DFT results

Q: What does HSE06 give for Mg3Zn2STe4 [Cm]?
A: The volume is 29.7 Å³/atom.

Q: What does PBEsol give for Sr6ZnBi2 intermetallic [No. 189]?
A: The volume is 37.2 Å³/atom.

Q: What does MACE-MPA-0 (machine-learned potential) give for the samarium cobalt silicide SmCo2Si2 [No. 139]?
A: The volume is 15.1 Å³/atom.

Task: estimate the PBEsol result for the strontium lead hafnium oxide SrPbHf2O6 [No. 8].
Answer: volume 14.9 Å³/atom

Q: What does LDA give for the copper tin telluride Cu2SnTe3 [No. 8]?
A: The volume is 27.5 Å³/atom.

Q: What does PBEsol give for Sr2Ni3 [Immm]?
A: The volume is 19.5 Å³/atom.

Task: estimate the r²SCAN result for the cesium gallium phosphide CsGaP [No. 71].
Answer: volume 33.1 Å³/atom

Q: What does PBEsol give for Yb2O2S [P-3m1]?
A: The volume is 15.0 Å³/atom.

Task: estimate the PBEsol+D3(BJ) result for ordered BaSe0.25Te0.75 [No. 65].
Answer: volume 38.7 Å³/atom

Q: What does MACE-MPA-0 (machine-learned potential) give for Ba3SrCu2As2O2 [Pm]?
A: The volume is 23.9 Å³/atom.

Task: estimate the rev-vdW-DF2 result for Al2SeSCl2 [No. 6].
Answer: volume 24.6 Å³/atom

Q: What does r²SCAN give for ordered Ge0.375Sn0.5Si0.125 [No. 121]?
A: The volume is 28.3 Å³/atom.

Task: estimate the r²SCAN result for the yttrium copper arsenide YCu4As2 [No. 136].
Answer: volume 15.3 Å³/atom

Q: What does PET-OMat-S (machine-learned potential) give for AsTe2 [No. 164]?
A: The volume is 28.3 Å³/atom.

Task: estimate the PBEsol result for Co2Pd3 [R-3m].
Answer: volume 13.1 Å³/atom

Task: estimate the HSE06 result for Cd3ZnS3Se [No. 8].
Answer: volume 24.9 Å³/atom

Task: estimate the r2SCAN+D3(BJ)-ATM result for Ca4Ir2Rh2AlGa [No. 5].
Answer: volume 20.1 Å³/atom

Q: What does r2SCAN+rVV10 give for CdSnAsP [No. 24]?
A: The volume is 26.6 Å³/atom.

Q: What does MACE-MPA-0 (machine-learned potential) give for the barium strontium zirconium oxide BaSrZr2O6 [No. 121]?
A: The volume is 14.9 Å³/atom.

Q: What does HSE06 give for Ag2GeSSe2 [No. 36]?
A: The volume is 24.8 Å³/atom.

Q: What does PBE0-1/3 give for Ba6Au3SbAs2 [No. 71]?
A: The volume is 32.9 Å³/atom.

Q: What does PET-OMat-S+D3(BJ) (machine-learned potential) give for Rb3NaAu2Bi2 intermetallic [No. 6]?
A: The volume is 35.0 Å³/atom.

Experimentally, Ag (P63/mmc) has a volume of 17.81 Å³/atom (diffraction).
Q: What does PET-OMat-S (machine-learned potential) give for hcp elemental silver [No. 194]?
A: The volume is 17.9 Å³/atom.

Task: estimate the PBEsol result for the cesium potassium scandium telluride Cs3KSc4Te8 [No. 44].
Answer: volume 33.8 Å³/atom